DFT results

Ni3Pt5Ir (space group P31m, #157) by TASK => net magnetic moment μ 0.6 μ_B/atom
MnSr2O3 (space group Immm, #71), ε_[010] = +1%, uniaxial by hybrid DFT (HSE06) (remark: doubtful: the k-mesh, or the interpolation on it, may be too coarse) => net magnetic moment μ 0.6 μ_B/atom
NiPt2Cu (space group Pmmm) by DFT-PBEsol => net magnetic moment μ 0.3 μ_B/atom
NiO (space group Cmcm, #63) by DFT-PBEsol => net magnetic moment μ 0.0 μ_B/atom
CuPdRb2F6 (space group Fm-3m, #225) by r²SCAN+rVV10 => net magnetic moment μ 0.1 μ_B/atom
Sr2MnO2Cl2 (space group I4/mmm), +0.8% uniaxial strain along [001] by PBEsol+SOC => net magnetic moment μ 0.7 μ_B/atom
RhCdF6 (space group R-3, #148) by DFT-PBEsol => net magnetic moment μ 0.1 μ_B/atom
Zr2VRe (space group R-3m) by WC => net magnetic moment μ 0.0 μ_B/atom
CrS (space group P63/mmc, #194) by DFT-PBEsol (remark: not the ground state) => net magnetic moment μ 1.2 μ_B/atom
ordered Hf0.5Zr0.5Mn2 (space group F-43m, #216), ε_[110] = +1%, uniaxial by DFT (r2SCAN) => net magnetic moment μ 0.8 μ_B/atom
TiZrClF5 (space group I4mm, #107) by SOGGA (remark: not the ground state) => net magnetic moment μ 0.2 μ_B/atom
Zn5AlV2 (space group C222, #21) by DFT-PBEsol => net magnetic moment μ 0.6 μ_B/atom
Fe3Mn (space group Pm-3n, #223) by DFT-PBEsol (remark: doubtful) => net magnetic moment μ 1.1 μ_B/atom
Co3Sr2Ge (space group R-3m, #166) by hybrid DFT (HSE06) (remark: doubtful: the cell isn't fully relaxed) => net magnetic moment μ 0.8 μ_B/atom
MnRhPtIn (space group F-43m) by DFT-PBEsol => net magnetic moment μ 1.2 μ_B/atom
FeGaLa2O6 (space group R-3, #148) by DFT (r2SCAN) (remark: not the ground state) => net magnetic moment μ 0.5 μ_B/atom
Heusler Co2FeGe by optB88-vdW => net magnetic moment μ 1.3 μ_B/atom [observed: saturation moment per atom 1.42 μB (polycrystal, saturation magnetisation at 5 K)]
NdCsS2 (space group P63/mmc, #194), 2 GPa by SOGGA => net magnetic moment μ 0.8 μ_B/atom
NiFeRe (space group P3m1, #156) by DFT-PBEsol (remark: not the ground state) => net magnetic moment μ 0.6 μ_B/atom
BeMn3Te4 (space group P3m1), on the lattice of BeCd3Te4 by DFT (r2SCAN) => net magnetic moment μ 1.9 μ_B/atom
GaNiRuSi (space group Pmmm, #47), in the RuNiGaAl lattice by r²SCAN+rVV10 => net magnetic moment μ 0.0 μ_B/atom
Ga2Ir2Gd (space group I4/mmm, #139) by MS-B86bl => net magnetic moment μ 1.4 μ_B/atom
ScNdSi (space group I4/mmm, #139) by DFT (r2SCAN) => net magnetic moment μ 1.4 μ_B/atom
Mn2CoFe3 (space group P4/mmm, #123) by DFT-PBEsol (remark: doubtful) => net magnetic moment μ 0.5 μ_B/atom
FeNiCo (space group Imm2, #44) by hybrid DFT (HSE06) => net magnetic moment μ 2.0 μ_B/atom [observed: Fe0.3333Co0.3333Ni0.3333 (alloy, Fm-3m): saturation moment per atom 1.7 μB (5 K, SQUID magnetometry)]
AlCr2Mo (space group Fm-3m, #225) by DFT (r2SCAN) (remark: doubtful) => net magnetic moment μ 0.8 μ_B/atom
AuCrSe4 (space group P2/m, #10) by r²SCAN+rVV10 => net magnetic moment μ 0.0 μ_B/atom
TiBiS2 (space group P-6m2) by hybrid DFT (HSE06) => net magnetic moment μ 0.2 μ_B/atom
TiCrSi3C5 (space group P3m1, #156) by WC => net magnetic moment μ 0.2 μ_B/atom
VZrAs2 (space group P63mc, #186), in the ZrTiAs2 lattice by AM05 => net magnetic moment μ 0.3 μ_B/atom
Co7Ga (space group Fm-3m) by r²SCAN+rVV10 => net magnetic moment μ 1.5 μ_B/atom
YTiAg4 (space group Cmmm) by DFT (r2SCAN) => net magnetic moment μ 0.2 μ_B/atom